r2SCAN gives Ni6IrZn2 (space group C2/m) an atomic volume of 11.7 Å3/atom.
r2SCAN gives MnFeSi2 (space group P4/mmm) an atomic volume of 10.4 Å3/atom.
r2SCAN gives Zr2Co3Si (space group P63/mmc) an atomic volume of 13.6 Å3/atom.
r²SCAN+rVV10 gives LiBiSnTe3 (space group P3m1) an atomic volume of 30.3 Å3/atom.
r2SCAN gives Li2ZnF4 (space group C2/m) an atomic volume of 11.3 Å3/atom.
r2SCAN predicts that Tl2(HF2)2F (space group P-1) has an atomic volume of 15.5 Å3/atom.
r2SCAN gives Sr2Ca2Zn3Si5 (space group P-6m2) an atomic volume of 22.2 Å3/atom.
r²SCAN+rVV10 predicts that Ag5PSe4Br2 (space group Amm2) has an atomic volume of 24.0 Å3/atom.
r2SCAN gives SrRhCuAs2 (space group I-4m2) an atomic volume of 19.5 Å3/atom.
r2SCAN gives VW3Cr4 (space group P4/mmm) an atomic volume of 13.4 Å3/atom.
r2SCAN gives MnPdVSe4 (space group Cm) an atomic volume of 20.3 Å3/atom.
r2SCAN predicts that La2MgPt3Al4 (space group P-4m2) has an atomic volume of 20.2 Å3/atom.
r2SCAN gives TiTaW2 (space group F-43m) an atomic volume of 16.4 Å3/atom.
r²SCAN+rVV10 predicts that NiPd2Se6 (space group C2/m) has an atomic volume of 21.0 Å3/atom.
r2SCAN predicts that BaMg2Pb2 (space group P4/nmm) has an atomic volume of 30.6 Å3/atom. Experimentally, BaMg2Pb2 (P4/nmm) has a volume of 30.27 Å³/atom (diffraction).
r²SCAN+rVV10 gives In2SbSe (space group P4/mmm) an atomic volume of 26.1 Å3/atom.
r²SCAN+rVV10 predicts that CsLi3At4 (space group Pm) has an atomic volume of 39.1 Å3/atom.
r2SCAN gives Mg2Si (space group P4/nmm) an atomic volume of 19.9 Å3/atom. Experimentally, Mg2Si (Fm-3m) has a volume of 21.22 Å³/atom (diffraction).
r2SCAN predicts that ScCoIn (space group Cmcm) has an atomic volume of 17.9 Å3/atom.
r2SCAN gives PrInO3 (space group Pnma) an atomic volume of 13.9 Å3/atom.
r2SCAN gives YNiIO6 (space group P312) an atomic volume of 12.3 Å3/atom.
r²SCAN+rVV10 predicts that Ba8As5H (space group I-4) has an atomic volume of 34.4 Å3/atom.
r2SCAN gives BaTeS2O8 (space group C2/m) an atomic volume of 14.8 Å3/atom.
r²SCAN+rVV10 predicts that NiBi4 (space group P4/nbm) has an atomic volume of 26.8 Å3/atom.
r²SCAN+rVV10 predicts that Ag2Te2Se3 (space group P-1) has an atomic volume of 25.3 Å3/atom.
r²SCAN+rVV10 gives KAsBr4 (space group C2/c) an atomic volume of 32.1 Å3/atom.
r²SCAN+U gives CaFe2O(BO3)2 (space group R32) an atomic volume of 14.2 Å3/atom.
r2SCAN predicts that SrZnAl3 (space group I4mm) has an atomic volume of 21.0 Å3/atom.
r2SCAN gives ScMn6Sn2Ge4 (space group P6/mmm) an atomic volume of 15.2 Å3/atom.
r²SCAN+U gives Y2CoGeO6 (space group P21/c) an atomic volume of 11.1 Å3/atom.
r²SCAN+U+rVV10 gives Cs2LiMnCl6 (space group C2/m) an atomic volume of 26.5 Å3/atom.
r2SCAN gives Ni5Pd (space group Pmmn) an atomic volume of 11.3 Å3/atom.